First-principles data

- RbAg2VO4 (I-42m): DFT-r2SCAN valence-band hole effective mass within the ab plane 1.9 m_0, hole effective mass along the c axis 0.84 m_0
- monoclinic Br4NaSb (C2): r2SCAN+rVV10 m* of holes at 13° from the normal to (001) 1.2 m_0, effective mass of holes in the b direction 3.1 m_0, hole effective mass mh* at 13° from [100] 4.6 m_0
- orthorhombic Bi2Rb8Se (Immm): r2SCAN+rVV10 mh* (∥ a) 2.2 m_0, hole effective mass along the c axis 2.8 m_0, effective mass of holes in the b direction 2.9 m_0
- rhombohedral Cr8Mn3NiS16 (R3m): DFT-r2SCAN valence-band hole effective mass within the ab plane 2.9 m_0, hole effective mass along the c axis 4.5 m_0
- orthorhombic Bi2LaO7Ta (Imma): DFT-r2SCAN mh* (∥ a) 1.5 m_0, effective mass of holes in the b direction 2.3 m_0, hole effective mass along the c axis 17 m_0
- monoclinic IrO6PtSr2 (C2/m): DFT-r2SCAN hole mass 4° off the c-axis 0.59 m_0, effective mass of holes in the b direction 4.2 m_0, valence-band hole effective mass at an angle of 4° to the reciprocal axis a* 6.8 m_0
- FrV(SO4)2 (P-3): r2SCAN+U valence-band hole effective mass within the ab plane 3.8 m_0
- orthorhombic CGa4O4 (Cmc2_1): DFT-r2SCAN effective mass of holes in the b direction 5.3 m_0, hole effective mass along the c axis 5.6 m_0, mh* (∥ a) 5.7 m_0
- orthorhombic Ac2LuO7Sb (Imma): DFT-r2SCAN mh* (∥ a) 0.61 m_0, effective mass of holes in the b direction 4.5 m_0, hole effective mass along the c axis 7.0 m_0
- monoclinic InTe (C2/m): r2SCAN+rVV10 mh* (∥ a) 0.23 m_0, effective mass of holes in the b direction 1.0 m_0, effective mass of holes along c* 1.8 m_0 [experiment: InTe (I4/mcm): hole mass 0.2 m_e (in the basal plane, ARPES)]
- C19H12BrN3O2 (P-1): r2SCAN+rVV10 mh* (∥ a) 1.5 m_0
- monoclinic Br6CaKTi (C2/c): r2SCAN+U+rVV10 hole effective mass mh* at 5° from [100] 5.0 m_0, effective mass of holes in the b direction 14 m_0, m* of holes at 5° from the normal to (001) 21 m_0